Simulation summary

| compound | symmetry | theory | mean atomic volume [Å^3/atom] | observed |
|---|---|---|---|---|
| Ni2MnVSb2 | I-42d | r2SCAN+rVV10 | 16.8 | - |
| BeOs2Si | Fm-3m | DFT-PBE | 12.0 | - |
| Hf2CaBaO6 | Pmc21 | DFT-r2SCAN | 13.7 | - |
| GaCo4Mn2P | R-3m | DFT-r2SCAN | 11.1 | - |
| boron oxyfluoride | Pmn21 | r2SCAN+D4 | 8.7 | - |
| KCuH4 | I4/mcm | DFT-r2SCAN | 13.7 | - |
| Ni4YB4 | P42/nmc | DFT-r2SCAN | 9.8 | - |
| CrB-type SrSi | Cmcm | DFT-r2SCAN | 27.7 | volume 27.64 Å³/atom (diffraction) |
| CsSc2F7 | I4/mcm | DFT-r2SCAN | 17.2 | - |
| HgO | Ama2 | rev-vdW-DF2 | 17.4 | HgO (Imm2): volume 16.13 Å³/atom (diffraction) |
| NbMn2La3O9 | P321 | r2SCAN+U | 13.5 | - |
| IrOsSbTe3 | P21 | DFT-r2SCAN | 22.3 | - |
| ScPdZnSi2 | I-4m2 | DFT-r2SCAN | 15.8 | - |
| CrZnF5 | C2/c | DFT-r2SCAN | 12.1 | - |
| arsenic trioxide | P42/nmc | r2SCAN+D4 | 15.9 | As2O3 (P21/c): volume 15.30 Å³/atom (diffraction) |
| ThHfN2 | R-3m | DFT-r2SCAN | 14.1 | - |
| ZnLu2BaO5 | Pmmn | DFT-r2SCAN | 13.4 | - |
| B-type praseodymium(III) oxide | - | DFT-r2SCAN | 16.2 | Pr2O3 (P321): volume 15.40 Å³/atom (diffraction) |
| ZnWZr | Imma | DFT-PBE | 17.7 | - |
| Al5Lu3C6 | P3m1 | r2SCAN+D3 | 12.5 | - |
| Ga7Pt3 | Im-3m | DFT-PBE | 17.6 | - |
| NaNi2As2 | I4/mmm | r2SCAN+rVV10 | 15.8 | - |
| WFeBa2O6 double perovskite | Fm-3m | r2SCAN+U | 13.6 | volume 13.46 Å³/atom (diffraction) |
| CuK3S2 | R-3c | HSEsol | 29.7 | - |
| SnTl4Se3S | Cc | r2SCAN+rVV10 | 30.1 | - |
| MoSeI | F-43m | r2SCAN+D4 | 24.5 | - |
| Pt2CrV | P4/mmm | DFT-PBEsol | 13.7 | - |
| Y5Ir3 | P63/mcm | DFT-r2SCAN | 23.4 | - |
| cesium oxide | P42/mnm | r2SCAN+rVV10 | 33.7 | Cs2O (R-3m): volume 33.10 Å³/atom (diffraction) |
| CsN5 | Cm | DFT-HSE06 | 22.1 | - |
| Zr3Ba2Ra3O11 | P4mm | DFT-r2SCAN | 16.9 | - |
| CrLiKO4 | P63 | DFT-PBE | 16.4 | CrLiKO4 (Pna21): volume 15.01 Å³/atom (diffraction) |